First-principles data

With SevenNet-0+D3(BJ) (machine-learned potential), we obtain for yttrium orthotantalate (P2₁/c, No. 14) a polycrystalline shear modulus in the Voigt-Reuss-Hill approximation of 78.30 GPa, a VRH Young's modulus of 204.6 GPa and a highest zone-center phonon frequency of the computed cell of 808.4 cm-1. As measured, YTaO4 (P2/c) has a Young's modulus of 182 GPa (film, nanoindentation).

Calculations on SnGe₅N₈ (Pm, No. 6) with DFT-PBEsol yield a polycrystalline shear modulus in the Voigt-Reuss-Hill approximation of 64.90 GPa, a VRH Young's modulus of 169.3 GPa, a highest zone-center phonon frequency of the computed cell of 914.9 cm-1 and an energy of mixing ΔE_mix (reference states: Sn₃N₄ and Ge₃N₄, both in space group P63/m) of 37.66 meV per atom.

Calculations on zircon-type yttrium orthoarsenate with DFT-PBE yield a polycrystalline shear modulus in the Voigt-Reuss-Hill approximation of 53.79 GPa, a VRH Young's modulus of 140.8 GPa, an elastic modulus C11 of 212.3 GPa, an elastic modulus C12 of 37.37 GPa, an elastic modulus C13 of 86.17 GPa and an elastic modulus C33 of 298.5 GPa.

With DFT-PBE, we obtain for ScSi₂TaO₈ (I-4m2, No. 119) a polycrystalline shear modulus in the Voigt-Reuss-Hill approximation of 105.2 GPa, a VRH Young's modulus of 271.5 GPa, an elastic modulus C11 of 390.9 GPa and an elastic modulus C12 of 69.56 GPa.

With MACE-MPA-0 (machine-learned potential), we obtain for wurtzite gallium mononitride (P6₃mc, No. 186) a polycrystalline shear modulus in the Voigt-Reuss-Hill approximation of 102.0 GPa, a VRH Young's modulus of 251.1 GPa, an elastic modulus C11 of 309.8 GPa, an elastic modulus C12 of 102.9 GPa, an elastic modulus C13 of 56.24 GPa and an elastic modulus C33 of 346.5 GPa. As measured, it has a shear modulus of 120 GPa (isotropic average), a Young's modulus of 294 GPa, a C11 of 374 GPa (wurtzite), a C12 of 145 GPa (wurtzite), a C13 of 106 GPa (single crystal, 300 K) and a C33 of 398 GPa (single crystal, 300 K).

Calculations on In₂Ga₃As₅ (Cm, No. 8) with DFT-PBEsol yield a polycrystalline shear modulus in the Voigt-Reuss-Hill approximation of 34.73 GPa, a VRH Young's modulus of 87.92 GPa, a VRH Poisson's ratio of 0.266, an empirical-model Hv of 5.244 GPa, a polycrystalline longitudinal elastic wave velocity vl of 4.472 km s⁻¹ and a transverse acoustic velocity vT in polycrystalline form of 2.525 km s⁻¹.

Calculations on Ta₂Nb₂C₃N (P3m1, No. 156) with PET-OMat-S (machine-learned potential) yield a polycrystalline shear modulus in the Voigt-Reuss-Hill approximation of 137.8 GPa, a VRH Young's modulus of 356.9 GPa and a highest zone-center phonon frequency of the computed cell of 713.1 cm-1.

Calculations on Cs2FI (P4/mbm) with PET-MAD-S 1.6+D3(BJ) (machine-learned potential) yield a polycrystalline shear modulus in the Voigt-Reuss-Hill approximation of 6.77 GPa, a VRH Young's modulus of 17.34 GPa, an elastic modulus C11 of 20.44 GPa, an elastic modulus C12 of 8.63 GPa, an elastic modulus C13 of 6.63 GPa and an elastic modulus C33 of 36.04 GPa.

With DFT-r2SCAN, we obtain for SnGe₂SiO₈ (Pm, No. 6) a polycrystalline shear modulus in the Voigt-Reuss-Hill approximation of 143.3 GPa, a VRH Young's modulus of 361.9 GPa, a VRH Poisson's ratio of 0.263, a polycrystalline longitudinal elastic wave velocity vl of 8.563 km s⁻¹, a transverse acoustic velocity vT in polycrystalline form of 4.858 km s⁻¹ and a Debye temperature (elastic) of 757.4 K.

With MACE-MPA-0 (machine-learned potential), we obtain for BaPbSn2O6 (Pmm2) a polycrystalline shear modulus in the Voigt-Reuss-Hill approximation of 73.34 GPa, a VRH Young's modulus of 182.5 GPa and a highest zone-center phonon frequency of the computed cell of 622.4 cm-1.

Calculations on Sn2SiGeO8 (Immm) with DFT-PBEsol yield a polycrystalline shear modulus in the Voigt-Reuss-Hill approximation of 115.0 GPa, a VRH Young's modulus of 295.4 GPa, an energy of mixing ΔE_mix (reference states: SnGeO₄ and SnSiO₄, both in space group Cmmm) of 3.102 meV per atom, a directionally averaged hole effective mass (harmonic mean) of 1.336 m₀ and a highest zone-center phonon frequency of the computed cell of 800.5 cm-1.

Calculations on Sr₂Pb₂Bi₃Cl₃ (Cm, No. 8) with PET-MAD-S 1.6 (machine-learned potential) yield a polycrystalline shear modulus in the Voigt-Reuss-Hill approximation of 8.30 GPa, a VRH Young's modulus of 22.55 GPa, a highest zone-center phonon frequency of the computed cell of 215.3 cm-1, a VRH Poisson's ratio of 0.359, a polycrystalline longitudinal elastic wave velocity vl of 2.419 km s⁻¹ and a transverse acoustic velocity vT in polycrystalline form of 1.135 km s⁻¹.

Calculations on Hf₂Zr₂Ni₇Ge₆ (Fmmm, No. 69) with SevenNet-l3i5 (machine-learned potential) yield a polycrystalline shear modulus in the Voigt-Reuss-Hill approximation of 59.28 GPa, a VRH Young's modulus of 158.6 GPa, a highest zone-center phonon frequency of the computed cell of 259.1 cm-1 and an energy of mixing ΔE_mix (reference states: Hf₄Ni₇Ge₆ and Zr₄Ni₇Ge₆, both in space group Im-3m) of -0.953 meV per atom.

With DFT-PBEsol, we obtain for SrCaZnN₂ (Cmcm, No. 63) a polycrystalline shear modulus in the Voigt-Reuss-Hill approximation of 40.53 GPa, a VRH Young's modulus of 103.7 GPa, a highest zone-center phonon frequency of the computed cell of 674.1 cm-1, an energy of mixing ΔE_mix (reference states: Ca₂ZnN₂ and Sr₂ZnN₂, both in space group I4/mmm) of 24.14 meV per atom, a VRH Poisson's ratio of 0.279 and a polycrystalline longitudinal elastic wave velocity vl of 5.571 km s⁻¹.

Calculations on CrCoCu (Imm2, No. 44) with MACE-MPA-0 (machine-learned potential) (remark: doubtful: it relaxed to a cell whose proportions differ from the given one's by over 8%) yield a polycrystalline shear modulus in the Voigt-Reuss-Hill approximation of 67.91 GPa, a VRH Young's modulus of 177.4 GPa, a VRH Poisson's ratio of 0.306, a polycrystalline longitudinal elastic wave velocity vl of 5.358 km s⁻¹, a transverse acoustic velocity vT in polycrystalline form of 2.833 km s⁻¹ and a Debye temperature (elastic) of 418.7 K.

Calculations on Ga₅PAs₂Sb₂ (Imm2, No. 44) with PET-MAD-S 1.6 (machine-learned potential) yield a polycrystalline shear modulus in the Voigt-Reuss-Hill approximation of 37.89 GPa, a VRH Young's modulus of 93.65 GPa, a VRH Poisson's ratio of 0.236, an empirical-model Hv of 5.721 GPa, a polycrystalline longitudinal elastic wave velocity vl of 4.577 km s⁻¹ and a transverse acoustic velocity vT in polycrystalline form of 2.691 km s⁻¹.

Calculations on Zr₃RuW₂Si₃ (Amm2, No. 38) with MACE-MPA-0 (machine-learned potential) yield a polycrystalline shear modulus in the Voigt-Reuss-Hill approximation of 95.78 GPa, a VRH Young's modulus of 245.7 GPa and a highest zone-center phonon frequency of the computed cell of 397.0 cm-1.

With MACE-MPA-0 (machine-learned potential), we obtain for WSiC₂ (P6₃mc, No. 186) a polycrystalline shear modulus in the Voigt-Reuss-Hill approximation of 80.05 GPa, a VRH Young's modulus of 205.5 GPa, an elastic modulus C11 of 275.3 GPa, an elastic modulus C12 of 71.83 GPa, an elastic modulus C13 of 118.0 GPa and an elastic modulus C33 of 262.8 GPa.

With PET-OMat-S (machine-learned potential), we obtain for Rb₄MoSe₂S₂ (Cmm2, No. 35) a polycrystalline shear modulus in the Voigt-Reuss-Hill approximation of 6.07 GPa, a VRH Young's modulus of 15.45 GPa, a highest zone-center phonon frequency of the computed cell of 359.2 cm-1, an energy of mixing ΔE_mix (reference states: Rb₄MoS₄ and Rb₄MoSe₄, both in space group P-43m) of 0.027 meV per atom, a VRH Poisson's ratio of 0.273 and a polycrystalline longitudinal elastic wave velocity vl of 2.411 km s⁻¹.

Calculations on IrCoGeSi (P21) with PET-OMat-S (machine-learned potential) yield a polycrystalline shear modulus in the Voigt-Reuss-Hill approximation of 54.27 GPa, a VRH Young's modulus of 144.3 GPa, a VRH Poisson's ratio of 0.329, a polycrystalline longitudinal elastic wave velocity vl of 4.412 km s⁻¹, a transverse acoustic velocity vT in polycrystalline form of 2.225 km s⁻¹ and a Debye temperature (elastic) of 313.3 K.

With PET-OMat-S (machine-learned potential), we obtain for CoAgAl₂ (P4/mmm, No. 123) a polycrystalline shear modulus in the Voigt-Reuss-Hill approximation of 50.62 GPa, a VRH Young's modulus of 132.5 GPa, an elastic modulus C11 of 188.6 GPa, an elastic modulus C12 of 92.40 GPa, an elastic modulus C13 of 94.22 GPa and an elastic modulus C33 of 123.9 GPa.

With Stillinger-Weber (force field), we obtain for CdZn₄S₄Te (R3m, No. 160) a polycrystalline shear modulus in the Voigt-Reuss-Hill approximation of 37.01 GPa, a VRH Young's modulus of 98.40 GPa, a VRH Poisson's ratio of 0.329, a polycrystalline longitudinal elastic wave velocity vl of 5.610 km s⁻¹, a transverse acoustic velocity vT in polycrystalline form of 2.830 km s⁻¹ and a Debye temperature (elastic) of 334.0 K.

Calculations on Cu4InGaAl2O8 (P2/m) with MACE-MPA-0+D3(BJ) (machine-learned potential) yield a polycrystalline shear modulus in the Voigt-Reuss-Hill approximation of 55.83 GPa, a VRH Young's modulus of 149.3 GPa, a highest zone-center phonon frequency of the computed cell of 726.6 cm-1, an energy of mixing ΔE_mix (reference states: Cu₂InAlO₄ and Cu₂GaAlO₄, both in space group Pnnm) of 17.13 meV per atom, a VRH Poisson's ratio of 0.337 and a polycrystalline longitudinal elastic wave velocity vl of 6.324 km s⁻¹.

With PET-OMAD-S (machine-learned potential), we obtain for In₃GaAlP₂As₃ (Cm, No. 8) a polycrystalline shear modulus in the Voigt-Reuss-Hill approximation of 30.52 GPa, a VRH Young's modulus of 78.70 GPa, a highest zone-center phonon frequency of the computed cell of 380.0 cm-1, an energy of mixing ΔE_mix (reference states: In₄AlP₂As₃ and Ga₄AlP₂As₃, both in space group Cm) of 5.694 meV per atom, a VRH Poisson's ratio of 0.289 and an empirical-model Hv of 4.609 GPa.

With GFN1-xTB (tight binding), we obtain for SnPbSi₄Ge₆ (C222, No. 21) a polycrystalline shear modulus in the Voigt-Reuss-Hill approximation of 29.72 GPa, a VRH Young's modulus of 77.97 GPa and a highest zone-center phonon frequency of the computed cell of 320.7 cm-1.

Calculations on GaAl₂P₃ (Imm2, No. 44) with PBE+D3 yield a polycrystalline shear modulus in the Voigt-Reuss-Hill approximation of 47.51 GPa and a VRH Young's modulus of 120.1 GPa.

Calculations on RuIr3O8 (Cmmm) with SevenNet-l3i5 (machine-learned potential) yield a polycrystalline shear modulus in the Voigt-Reuss-Hill approximation of 76.44 GPa, a VRH Young's modulus of 208.5 GPa, a VRH Poisson's ratio of 0.364, a polycrystalline longitudinal elastic wave velocity vl of 5.927 km s⁻¹, a transverse acoustic velocity vT in polycrystalline form of 2.740 km s⁻¹ and a Debye temperature (elastic) of 413.8 K.

With PET-MAD-S 1.6 (machine-learned potential), we obtain for ScAl₂In₃N₆ (C2/m, No. 12) a polycrystalline shear modulus in the Voigt-Reuss-Hill approximation of 128.7 GPa and a VRH Young's modulus of 322.5 GPa.

Calculations on Bi₂TaSbO₈ (Immm, No. 71) with DFT-PBE yield a polycrystalline shear modulus in the Voigt-Reuss-Hill approximation of 58.90 GPa, a VRH Young's modulus of 155.8 GPa, a highest zone-center phonon frequency of the computed cell of 703.7 cm-1, a VRH Poisson's ratio of 0.322, a polycrystalline longitudinal elastic wave velocity vl of 5.294 km s⁻¹ and a transverse acoustic velocity vT in polycrystalline form of 2.711 km s⁻¹.

Calculations on Sn2Ge3Se2TeS2 (Cm) with SevenNet-l3i5 (machine-learned potential) yield a polycrystalline shear modulus in the Voigt-Reuss-Hill approximation of 9.12 GPa, a VRH Young's modulus of 24.20 GPa, a highest zone-center phonon frequency of the computed cell of 233.7 cm-1, a VRH Poisson's ratio of 0.326, a polycrystalline longitudinal elastic wave velocity vl of 2.650 km s⁻¹ and a transverse acoustic velocity vT in polycrystalline form of 1.346 km s⁻¹.

Calculations on Cd4HgS5 (R3m) with Stillinger-Weber (force field) yield a polycrystalline shear modulus in the Voigt-Reuss-Hill approximation of 37.59 GPa, a VRH Young's modulus of 93.94 GPa, an elastic modulus C11 of 115.8 GPa, an elastic modulus C12 of 37.18 GPa, an elastic modulus C13 of 34.14 GPa and an elastic modulus C33 of 120.0 GPa.

With PET-OMat-S (machine-learned potential), we obtain for magnesium monoxide (Fm-3m, No. 225) a polycrystalline shear modulus in the Voigt-Reuss-Hill approximation of 116.5 GPa, a VRH Young's modulus of 278.7 GPa, an elastic modulus C11 of 271.5 GPa, an elastic modulus C12 of 93.16 GPa, an elastic modulus C44 of 139.4 GPa and a VRH Poisson's ratio of 0.196. Measurements on it find a shear modulus of 130.3 GPa (rock salt, single crystal, 300 K, Brillouin light scattering with XRD), a Young's modulus of 310 GPa (ceramic, typical value), a C11 of 286 GPa (periclase, single crystal, 298 K), a C12 of 93 GPa (periclase, single crystal, 298 K), a C44 of 160 GPa (rocksalt, extrapolated to athermal (static) limit) and a Poisson's ratio of 0.18 (cubic).